DFT results

* Nb5C6 [P63/mcm], +5.4% [11-20]/[0001] shear strain: DFT (PBEsol) average DOS within approximately ±0.4 eV of the Fermi level 0.331 states/eV per atom, strain energy 16.14 meV atom⁻¹, shear stress τ 8.157 GPa
* Sr2CaWO6 [P21/c]: PBE0@PBE computed direct gap Eg,dir 5.764 eV [measured: band gap = 3.6 eV (powder, diffuse reflectance)]
* BST50 [Fm-3m], ε_[111] = +3%, uniaxial: hybrid DFT (HSE06) computed bandgap energy 3.18 eV [measured: BaSrTi2O6 (alloy, Pm-3m): band gap = 3.46 eV (film, optical absorption edge)]
* Ti3VB4 [Pm]: vdW-DF2 atomic volume 10.7 Å^3/atom
* NaScPBr [R3m]: hybrid DFT (HSE06) computed bandgap energy 3.05 eV
* InGa2AlO6 [Cm], ε_[010] = +3%, uniaxial: DFT (PBEsol) strain energy 7.296 meV atom⁻¹, uniaxial normal stress (compression negative) 6.909 GPa
* Ti8CN3 [C222]: DFT (PBE) average DOS within approximately ±0.4 eV of the Fermi level 0.524 states/eV per atom
* CaZnFe4O8 [R3m], -4.5% uniaxial strain along [1-100], other dimensions held: rigid-ion Morse (force field) strain energy 19.94 meV atom⁻¹, uniaxial normal stress (compression negative) -13.29 GPa
* gallium(II) sulfide, two-dimensional crystal, in-plane uniaxial ε = +1%, ⊥ shortest lattice translation, other dimensions kept constant: RPBE lowest zone-center optical phonon frequency (negative if imaginary) 70.11 cm⁻¹
* ordered W0.5Mo0.5 [Cmme], +3% (100) biaxial strain: DFT (PBEsol) average DOS within approximately ±0.2 eV of the Fermi level 0.559 states/eV per atom, average band velocity magnitude at EF 7.039 10⁵ m/s, average in-plane stress (tensile positive) 15.51 GPa
* InSc5N6 [P-6m2]: DFT (PBEsol) harmonic mean of the directional hole effective masses 0.298 m₀
* InS [R3m]: PBE+D3(BJ) lowest zone-center optical phonon frequency (negative if imaginary) 47.04 cm⁻¹
* MgCdZn2Te4 [Pm]: PBE+SOC computed bandgap energy 0.78 eV
* HfVS4 [P21/m]: DFT (r2SCAN) maximum site-projected spin moment 1.169 μ_B
* rock-salt manganese sulfide: DFT (PBE) (remark: not the ground state) magnetization M 2.21 μ_B/atom
* ordered W0.5Mo0.5O3 [P4/nmm], pressurized to 10 GPa: DFT (r2SCAN) unit-cell parameter a 5.230 Å, cell parameter along the c axis 7.767 Å, density 5.875 g/cm^3, average nearest-neighbor distance 1.798 Å, smallest first-neighbour distance of molybdenum 1.721 Å, longest Mo–neighbour distance in the first coordination sphere 1.866 Å
* CoPt2NiGe4 [Pm], ε_[100] = -0.8%, uniaxial: PET-OMat-S (machine-learned potential) strain energy 0.361 meV atom⁻¹, uniaxial normal stress (compression negative) -0.976 GPa
* HfSiC2 [P3m1], ordered P3m1 structure with 25% unlike-atom pairs: HSE06@PBE computed bandgap energy 1.89 eV
* HfTiO4 [Pmn21]: DFT (LDA) (remark: doubtful) harmonic mean of the directional hole effective masses 3.863 m₀
* TaP [I41md], -0.8% uniaxial strain along [100]: DFT (r2SCAN) strain energy 0.739 meV atom⁻¹, uniaxial normal stress (compression negative) -2.163 GPa
* TiVO4 [I-4m2], initialized in the I-4m2 phase: DFT (PBE) unit-cell parameter a 3.771 Å, cell parameter along the c axis 9.576 Å, density 3.970 g/cm^3, average nearest-neighbor distance 1.929 Å, shortest interatomic distance involving V 1.922 Å
* rubidium graphite [P6/mmm], -1% (0001) biaxial strain: DFT (PBEsol) (remark: doubtful) strain energy 5.654 meV atom⁻¹
* ZrTiN2O [Cm], at 5 GPa: DFT (PBE) electron effective mass m* 1.15 m₀
* SnGe [Imm2], -1.2% biaxial strain in the (100) plane: PET-MAD-S 1.6 (machine-learned potential) strain energy 2.633 meV atom⁻¹, average in-plane stress (tensile positive) -1.196 GPa
* ordered Ta0.5Nb0.5C [P3m1]: DFT (PBE) atomic volume 13.2 Å^3/atom
* KBiSn2O6 [Amm2], ε_[010] = +2%, uniaxial: DFT (LDA) harmonic mean of the directional hole effective masses 1.614 m₀
* In4Al2B2Sb3As5 [Pm]: PET-OMAD-S+D3(BJ) (machine-learned potential) GH 28.84 GPa, VRH Young's modulus 75.51 GPa, ΔE vs. Amm2 order 12.21 meV atom⁻¹, Poisson's ratio νH in the Hill approximation 0.309, empirically predicted hardness HV 4.354 GPa, polycrystalline longitudinal elastic wave velocity vl 4.351 km s⁻¹
* ZrNb7 [P2/m], -2.25% (100) biaxial strain: GFN1-xTB (tight binding) (remark: doubtful: the cell isn't fully relaxed) atomic volume 20.3 Å^3/atom
* In3GaAlSb5 [P1], ordered P1 structure with 47% unlike-atom pairs: PET-OMat-S (machine-learned potential) GH 21.10 GPa, VRH Young's modulus 53.74 GPa, highest Γ-point phonon frequency of the simulation cell 288.8 cm⁻¹, configurational energy relative to the ordered Cm structure containing 37% unlike pairs -1.869 meV atom⁻¹
* NaFe3Si2 [Imma]: DFT (PBE) computed lowest unoccupied minus highest occupied band energy on the Brillouin-zone sampling grid (can exceed the band gap, 0 if smaller than 0.1 eV) 0.00 eV
* trigonal tellurium [P3221], +1.6% (0001) biaxial strain: PBEsol+D3(BJ) strain energy 1.998 meV atom⁻¹, average in-plane stress (tensile positive) 0.784 GPa
* titanium orthosilicate [P21], lattice fixed to that of SiGeO4: DFT (r2SCAN) average nearest-neighbor distance 1.647 Å, Ti-site bond length averaged over the 4 nearest neighbours 1.802 Å